Calculated properties

Formula  Symmetry  Theory  Result  experiment
InNbO3  R3m  DFT (PBEsol)  density 6.353 g/cm³; mean distance to the nearest neighbour 2.040 Å; lattice constant a 5.734 Å; lattice constant c 7.043 Å; mean distance from Nb to its 6 nearest neighbours 2.042 Å  -
CaMg9Fe2  P6/mmm  DFT (PBEsol)  density 2.449 g/cm³; mean distance to the nearest neighbour 2.824 Å; lattice constant a 9.583 Å; lattice constant c 3.159 Å; mean distance from Fe to its 9 nearest neighbours 2.799 Å  -
Ag4OF  P2/m  DFT (r2SCAN)  density 8.873 g/cm³; mean distance to the nearest neighbour 2.341 Å; mean distance from F to its 6 nearest neighbours 2.416 Å; mean distance from O to its 6 nearest neighbours 2.329 Å  -
LaThW2B8  Amm2  DFT (r2SCAN)  density 9.957 g/cm³; mean distance to the nearest neighbour 2.060 Å; lattice constant a 3.747 Å; lattice constant b 7.557 Å; lattice constant c 9.718 Å; mean distance from Th to its 18 nearest neighbours 2.923 Å  -
PbMg2I3Br3  Pm  PBE+D3(BJ)  density 4.939 g/cm³; mean distance to the nearest neighbour 2.879 Å; lattice constant a 7.036 Å; lattice constant b 4.118 Å; lattice constant c 20.43 Å; β of the conventional cell 95.62 °  -
Cs2Ca2BrCl5  I4/mmm  DFT (PBE)  density 2.981 g/cm³; mean distance to the nearest neighbour 2.974 Å; lattice constant a 7.722 Å; lattice constant c 11.27 Å; mean distance from Br to its 2 nearest neighbours 2.892 Å; mean distance from Cl to its 2 nearest neighbours 2.733 Å  -
Sc2InGa2N5  Imm2  DFT (PBEsol)  density 6.372 g/cm³; mean distance to the nearest neighbour 2.155 Å; lattice constant a 3.121 Å; lattice constant b 4.477 Å; lattice constant c 15.45 Å; mean distance from Ga to its 6 nearest neighbours 2.170 Å  -
SrAu2O4  I41/a  DFT (PBE)  density 8.888 g/cm³; mean distance to the nearest neighbour 2.115 Å; lattice constant a 6.300 Å; lattice constant c 10.27 Å; mean distance from Sr to its 8 nearest neighbours 2.655 Å  a = 6.183, c = 10.17 Å (powder X-ray diffraction)
Si6CGe5  Cm  DFT (PBE)  density 3.824 g/cm³; mean distance to the nearest neighbour 2.262 Å; lattice constant a 16.60 Å; lattice constant b 3.808 Å; lattice constant c 7.673 Å; β of the conventional cell 103.1 °  -
CsRbNi2Cl6  P-6m2  DFT (PBE)  density 3.342 g/cm³; mean distance to the nearest neighbour 2.658 Å; lattice constant a 7.244 Å; lattice constant c 5.996 Å; mean distance from Rb to its 12 nearest neighbours 3.698 Å; mean distance from Cs to its 12 nearest neighbours 3.700 Å  -
ZnZr2PdIn  Cmmm  DFT (PBE)  density 7.961 g/cm³; mean distance to the nearest neighbour 2.736 Å; lattice constant a 10.53 Å; lattice constant b 10.68 Å; lattice constant c 3.481 Å; mean distance from Pd to its 9 nearest neighbours 2.827 Å  -
α-PbO2-type titanium dioxide  -  DFT (PBEsol)  density 4.348 g/cm³; mean distance to the nearest neighbour 1.871 Å; lattice constant a 4.541 Å; lattice constant b 5.498 Å; lattice constant c 4.886 Å; mean distance from Ti to its 6 nearest neighbours 1.967 Å  density 4350 kg/m³ (α-PbO2 type, orthorhombic, theoretical (X-ray) density), a = 4.531, b = 5.501, c = 4.906 Å (powder, on the paper's own axes)
MgZn3Te4  P-43m  DFT (PBE)  density 4.936 g/cm³; mean distance to the nearest neighbour 2.702 Å; lattice constant a 6.265 Å; mean distance from Zn to its 4 nearest neighbours 2.690 Å; mean distance from Mg to its 4 nearest neighbours 2.785 Å  -
In2AlGaAs3Sb  Pm  DFT (PBEsol)  density 5.221 g/cm³; mean distance to the nearest neighbour 2.535 Å; lattice constant a 6.910 Å; lattice constant b 4.210 Å; lattice constant c 7.356 Å; β of the conventional cell 90.10 °  -
Bi2Sb2Se3TeS2  Pm  PBE+D3(BJ)  density 6.637 g/cm³; mean distance to the nearest neighbour 2.817 Å; lattice constant a 7.045 Å; lattice constant b 4.071 Å; lattice constant c 9.793 Å; β of the conventional cell 103.8 °  -
Be3ZnSTe2Se  Cm  DFT (PBE)  density 4.604 g/cm³; mean distance to the nearest neighbour 2.289 Å; lattice constant a 7.790 Å; lattice constant b 7.757 Å; lattice constant c 5.475 Å; β of the conventional cell 90.16 °  -
CdZn3Se2STe  Cmm2  DFT (PBE)  density 5.082 g/cm³; mean distance to the nearest neighbour 2.478 Å; lattice constant a 8.312 Å; lattice constant b 8.333 Å; lattice constant c 11.81 Å; mean distance from Se to its 4 nearest neighbours 2.571 Å  -
Ca4Zr4S7O5  P1  DFT (PBE)  density 3.467 g/cm³; mean distance to the nearest neighbour 2.227 Å; lattice constant a 6.198 Å; lattice constant b 6.928 Å; lattice constant c 9.260 Å; mean distance from O to its 3 nearest neighbours 2.215 Å  -
Sc4AlGaN6  Cm  DFT (PBEsol)  density 4.770 g/cm³; mean distance to the nearest neighbour 2.151 Å; lattice constant a 15.97 Å; lattice constant b 3.094 Å; lattice constant c 5.358 Å; β of the conventional cell 108.6 °  -
Hf4Sc2FeSb2  Amm2  DFT (PBEsol)  density 10.09 g/cm³; mean distance to the nearest neighbour 2.740 Å; lattice constant a 3.624 Å; lattice constant b 13.08 Å; lattice constant c 7.657 Å; mean distance from Sc to its 2 nearest neighbours 2.625 Å  -
Mg6Te5Se  P31m  DFT (PBE)  density 3.610 g/cm³; mean distance to the nearest neighbour 2.727 Å; lattice constant a 7.875 Å; lattice constant c 7.390 Å; mean distance from Mg to its 4 nearest neighbours 2.782 Å  -
Rb2CdI4  I4/mmm  DFT (PBEsol)  density 4.229 g/cm³; mean distance to the nearest neighbour 3.121 Å; lattice constant a 5.897 Å; lattice constant c 17.86 Å; mean distance from I to its nearest neighbour 2.930 Å  -
Ti3AlCrN5  Cm  DFT (r2SCAN)  density 5.314 g/cm³; mean distance to the nearest neighbour 2.040 Å; lattice constant a 9.807 Å; lattice constant b 2.951 Å; lattice constant c 7.259 Å; β of the conventional cell 119.5 °  -
LaGdPt2Bi2  P-4m2  DFT (PBE)  density 11.24 g/cm³; mean distance to the nearest neighbour 2.969 Å; mean distance from Gd to its 4 nearest neighbours 2.943 Å; mean distance from La to its 4 nearest neighbours 3.020 Å  -
LuScAsP  I-4m2  DFT (PBE)  density 6.435 g/cm³; mean distance to the nearest neighbour 2.723 Å; lattice constant a 5.522 Å; lattice constant c 11.03 Å; mean distance from P to its 6 nearest neighbours 2.744 Å; mean distance from As to its 6 nearest neighbours 2.776 Å  -
Ga4P2SbAs  I-4  DFT (PBEsol)  density 4.936 g/cm³; mean distance to the nearest neighbour 2.406 Å; lattice constant a 5.664 Å; lattice constant c 11.27 Å; mean distance from As to its 4 nearest neighbours 2.471 Å; mean distance from Sb to its 4 nearest neighbours 2.596 Å  -
CsRbLiInCl6  R3m  DFT (r2SCAN)  density 3.342 g/cm³; mean distance to the nearest neighbour 2.747 Å; lattice constant a 7.259 Å; lattice constant c 36.11 Å; mean distance from Cs to its 12 nearest neighbours 3.662 Å; mean distance from Rb to its 12 nearest neighbours 3.659 Å  -
AlGa3F12  Im-3m  DFT (PBEsol)  density 3.577 g/cm³; mean distance to the nearest neighbour 1.866 Å; lattice constant a 7.553 Å; mean distance from Al to its 6 nearest neighbours 1.837 Å; mean distance from Ga to its 6 nearest neighbours 1.905 Å  -
SnSiS4  I-4  DFT (PBE)  density 2.852 g/cm³; mean distance to the nearest neighbour 2.197 Å; mean distance from Sn to its 4 nearest neighbours 2.446 Å; mean distance from Si to its 4 nearest neighbours 2.147 Å  -
Cs5Rb6NaO12  Pmm2  DFT (r2SCAN)  density 4.077 g/cm³; mean distance to the nearest neighbour 2.167 Å; lattice constant a 4.134 Å; lattice constant b 6.266 Å; mean distance from Cs to its 6 nearest neighbours 2.972 Å; mean distance from Na to its 6 nearest neighbours 2.748 Å  -
Pd3PtSiGe3  Imm2  DFT (r2SCAN)  density 10.22 g/cm³; mean distance to the nearest neighbour 2.516 Å; lattice constant a 4.920 Å; lattice constant b 4.940 Å; lattice constant c 10.16 Å; mean distance from Pd to its 6 nearest neighbours 2.585 Å  -
MgCd3O4  P-43m  DFT (PBEsol)  density 5.860 g/cm³; mean distance to the nearest neighbour 2.063 Å; lattice constant a 4.941 Å; mean distance from Cd to its 4 nearest neighbours 2.196 Å; mean distance from Mg to its 4 nearest neighbours 1.983 Å  -